First-principles data

La4PoTe3 (space group Pm-3m, No. 221), Bi-on-Po substitution, 1 in 4 by vdW-DF2 (remark: doubtful) -> ΔE_sub 0.17 eV
AgCNS (space group Pnnm, No. 58), Sb-on-S substitution, 1 in 16 by DD-PBE0 -> theoretical widest band gap in the vicinity of the Fermi level 2.019 eV, theoretical electronic gap between occupied and empty levels 1.888 eV, net spin magnetisation per cell 1 μB, maximum atom-resolved spin moment 0.137 μB; vs measured: AgCNS (C2/c): band gap 3.4 eV (powder, nanostructure, diffuse reflectance)
Rb3AuBr2 (space group I4/mmm, No. 139), Ba-on-Rb substitution (next to 4 Au and 2 Br), 1 in 15 by PET-MAD-S 1.6+D3(BJ) (machine-learned potential) -> ΔE_sub -1.58 eV
ordered In0.375Al0.625P (space group R3m, No. 160) by DFT (PBEsol) -> theoretical widest band gap in the vicinity of the Fermi level 1.117 eV, theoretical electronic gap between occupied and empty levels 1.117 eV
Ir5Pt (space group P4/mmm, No. 123) by MS-PBEl -> theoretical electronic band gap 0.00 eV
PdAu2Zn6 (space group C2/m, No. 12), (100) facet, 8.3 Å film by r2SCAN meta-GGA -> mean distance to the closest neighbouring atom 2.588 angstrom, distance between the top and bottom atomic planes of the slab 6.804 angstrom, minimum nearest-neighbour distance 2.567 angstrom
Mg11YCu (space group C2/m, No. 12) by HSE06 hybrid DFT -> electronic DOS in a window of about ±0.4 eV centered on the Fermi energy 0.370 states/eV per atom
LiCu3ZrTe4 (space group P-43m, No. 215) by HSE06 hybrid DFT -> energy at which optical absorption first reaches 10 per micrometre 2.723 eV, reflectivity R(λ = 589 nm) 27.08 %, optical constant n at 589 nm 3.170, extinction coefficient at 589 nm 0.000, optical constant n at 193 nm 1.800, extinction coefficient at 193 nm 1.460
La2Pd3AgP4 (space group C222, No. 21), Pt-on-Pd substitution (4-fold site), 1 in 9 by DFT (PBEsol) -> ΔE_sub 0.11 eV
CoPt8 (space group I4/mmm, No. 139) by GAM -> electronic DOS in a window of about ±0.2 eV centered on the Fermi energy 1.290 states/eV per atom, spin polarization around the Fermi energy -42.88 %, maximum atom-resolved spin moment 2.252 μB
Ba3Al5 (space group P6_3/mmc, No. 194), neutral Al monovacancy (10-fold site), 32-atom cell, Al-rich by HSE06 hybrid DFT (remark: doubtful: it includes the strain energy of another functional's geometry) -> formation energy E_f 1.74 eV
ZrNbAlC (space group P-3m1, No. 164), Si-on-Al substitution, 1 in 8 by HSE12 -> electronic DOS in a window of about ±0.4 eV centered on the Fermi energy 0.265 states/eV per atom
PdTl2Br2Cl4 (space group I4/mmm), (100) surface, 13.9 Å film by HSE06 hybrid DFT -> valence band maximum below the vacuum level 7.68 eV
thortveitite-type Ca2As2O7, Sn-on-As substitution, 1 in 6 by DFT (PBEsol) (remark: doubtful: two programs disagree under PBEsol) -> ΔE_sub 2.24 eV
Sn4AsSeS2 (space group P2/m, No. 10), neutral S monovacancy (site 1 of 2), 32-atom cell by r2SCAN meta-GGA -> electronic DOS in a window of about ±0.4 eV centered on the Fermi energy 0.285 states/eV per atom
brannerite (UTi2O6), Sc-on-Ti substitution, 1 in 8 by DFT (PBEsol) -> ΔE_sub -1.34 eV
GeSe2 (space group P3_121, No. 152) by mBJ -> theoretical electronic band gap 1.84 eV; vs measured: GeSe2 (amorphous): optical gap 2.1 eV (298 K)
Ca2Cu3ZnGe4 (space group P-4m2, No. 115), neutral Cu monovacancy (5-fold site), 30-atom cell, from the pure elements by PET-MAD-S 1.6 (machine-learned potential) -> formation energy E_f 0.75 eV
CaCu2SiS4 (space group I-42m), Pd substituting for Cu, 1 in 8 by PBEsol+DMFT -> maximum dynamically screened moment of a d shell in the paramagnetic state 0.028 μB, highest instantaneous on-site magnetic moment of the d electrons 0.418 μB
RbScTe2 (space group R-3m, No. 166), (11-20) facet, 10.6 Å film by HSE06 hybrid DFT -> theoretical minimum direct band gap 1.790 eV
Ba3Ir4Ge16 (space group Fmmm, No. 69), Ca-on-Ba substitution (18-fold site), 1 in 6 by r2SCAN meta-GGA -> ΔE_sub 0.78 eV
ordered Cd0.8Hg0.2S0.6Se0.4 (space group R3m, No. 160) by HSE06 hybrid DFT -> theoretical electronic band gap 1.26 eV
GdNbO4 (space group C2/c, No. 15), Ru-on-Nb substitution, 1 in 4 by HISS (remark: doubtful: a missing or small moment may come from starting with too little spin, or none) -> theoretical widest band gap in the vicinity of the Fermi level 2.846 eV, theoretical electronic gap between occupied and empty levels 2.846 eV, net spin magnetisation per cell 29 μB; vs measured: undoped GdNbO4 (monoclinic fergusonite, C2/c): band gap 4.93 eV (powder, UV-vis diffuse reflectance)
RuCoGaSi (space group F-43m), neutral Ru-on-Co antisite, 32-atom cell, from the pure elements by HSE06 hybrid DFT (remark: doubtful: it includes the strain energy of another functional's geometry) -> formation energy E_f -1.76 eV